First-principles data

When unstrained BN (P-6m2) is measured, the optical gap is 6.04 eV (deep-UV cryogenic micro-photoluminescence of the exciton). GFN1-xTB (tight binding) predicts that BN [P-6m2] (-3% biaxial strain in the (0001) plane) has a calculated band gap of 4.21 eV. DFT-PBE gives Cs2AuF4 [I4/mmm] a density of states within about 0.2 eV of the Fermi level of 0.407 states/eV per atom. DFT-PBE gives ordered CdS0.75Te0.25 [Amm2, #38] ((010)-plane biaxial strain: +2%) a longest distance from S to its first shell of neighbours of 2.661 Å and a strain normal to the (010) plane of -1.748 %. BLYP gives PdAg4Cd2In [R-3m, #166] a volume of 20.5 Å³/atom. DFT-PBE gives Ba4HgSnS6 [P-3m1, #164] a hole mass (harmonic mean over directions) of 5.714 m_e. DFT-r2SCAN predicts that Ti3MoSi4 [Pmmm, #47] has a density of states within about 0.2 eV of the Fermi level of 0.551 states/eV per atom. As measured, unstrained InSb (zinc blende, F-43m) has a highest zone-centre phonon of 180 cm⁻¹ (Raman spectroscopy). DFT-PBE gives wurtzite InSb ((11-20)-plane biaxial strain: +1%) (remark: without LO-TO splitting) a highest zone-center phonon of 164 cm-1. DFT-PBE predicts that Sr2TiN2F2 [I4/mmm, #139] (at p = 10 GPa) (remark: doubtful: the gap is so narrow that the bands may be inverted) has an electron effective mass of 0.13 m_e. DFT (LDA) predicts that MgCoO2 [Pmmm] (-1% biaxial strain in the (100) plane) has a longest distance from Mg to its first shell of neighbours of 2.057 Å and a strain normal to the (100) plane of 0.802 %. DFT-PBE gives In2GaAlAs4 [Pmm2] (+0.5% biaxial strain in the (100) plane) an energy relative to the unstrained cell of 0.388 meV/atom and a mean in-plane stress, positive in tension of 0.469 GPa. MACE-MPA-0 (machine-learned potential) predicts that MgB2ZrO6 [R-3] has a formation energy of -2.95 eV/atom. DFT (LDA) predicts that ordered Al0.5Ga0.5P [P-4m2, #115] has a volume of 20.1 Å³/atom. Measurements on GaN (Fm-3m) find a bulk modulus of 208 GPa (rock salt, high-pressure phase, bulk sample, high-pressure X-ray diffraction). DFT (LDA) gives rock-salt GaN [Fm-3m] a bulk modulus of 244 GPa. MACE-MPA-0 (machine-learned potential) gives HfTiS4 [I-4m2] a formation energy of -1.28 eV/atom. MACE-MPA-0+D3(BJ) (machine-learned potential) predicts that VAsO5 [P-1, #2] (+3% biaxial (001) strain at constant perpendicular cell length) (remark: doubtful: it relaxed to a cell whose proportions differ from the given one's by over 8%) has an energy relative to the unstrained cell of 11.21 meV/atom and a mean in-plane stress, positive in tension of 3.620 GPa. DFT-PBEsol gives CdZn2O3 [P3m1, #156] a formation energy of -1.29 eV/atom. DFT-PBEsol gives Hf3CoRu2B3 [Amm2, #38] ((100)-plane biaxial strain: +2%) a mean in-plane stress, positive in tension of 8.850 GPa. rigid-ion Morse (force field) predicts that Sc2TiSiO7 [Cm, #8] ((001)-plane biaxial strain: -3.6%) has an energy relative to the unstrained cell of 21.70 meV/atom and a mean in-plane stress, positive in tension of -8.321 GPa. As measured, unstrained BaZrO3 (cubic, Pm-3m) has a density of 6.26 g/cm³ (theoretical density). DFT-PBEsol predicts that cubic BaZrO3 [Pm-3m, #221] (-1.2% axial strain in the [001] direction) has a density of 6.285 g/cm³, a mean distance to the nearest neighbour of 2.258 Å, a shortest distance from Zr to its first shell of neighbours of 2.070 Å, a longest distance from Zr to its first shell of neighbours of 2.101 Å and a mean transverse strain of 0.251 %. DFT-PBE predicts that FeSi [Pm-3m] has a mean Fermi velocity of 2.018 10⁵ m/s. PET-MAD-S 1.6 (machine-learned potential) predicts that NiAl2 [P-3m1, #164] (-2.4% [0001] uniaxial strain, lateral dimensions fixed) (remark: without LO-TO splitting) has a highest zone-center phonon of 400 cm-1. DFT (LDA) predicts that Ge2Hf3C3Sn2 [R3m, #160] has a formation energy of 0.18 eV/atom. DFT-r2SCAN gives B2 RuTi [Pm-3m] a bulk modulus of 229 GPa. When Ba2CoGe2O7 (P-421m) is measured, the saturation moment per atom is 0.275 μB (in a saturating field, in the basal plane, 4 K, magnetization). DFT-r2SCAN gives melilite-type Ba2CoGe2O7 a magnetic moment of 0.00 μB/atom. DFT-HSE06 gives Li3Ag5O4 [C2/m, #12] a calculated band gap of 1.93 eV. HSE06@PBE predicts that As3SbSeTe5 [Cm, #8] has a calculated band gap of 0.57 eV. PET-MAD-S 1.6 (machine-learned potential) gives Pb4Sn3S5Se2 [R3m, #160] a volume of 26.7 Å³/atom. PBE+D3(BJ) gives AlB3As4 [Imm2, #44] (remark: doubtful) a density of states within about 0.2 eV of the Fermi level of 0.065 states/eV per atom. PET-OMat-S+D3(BJ) (machine-learned potential) predicts that Hf2SSe3 [P-3m1] (P-3m1 order with 12% unlike pairs) has a formation energy of -1.43 eV/atom. DFT-r2SCAN predicts that a sheet of ScTeCl (+1% uniaxial strain along a shortest lattice vector) has an electron effective mass of 0.87 m_e. LAK gives Ba3HfSn2O9 [P4/mmm, #123] a calculated smallest direct gap of 2.935 eV. DFT-PBE gives CuZnInSb2 [Pmmm, #47] (at p = 1.5 GPa) (remark: doubtful) a density of states at the Fermi level of 0.440 states/eV per atom.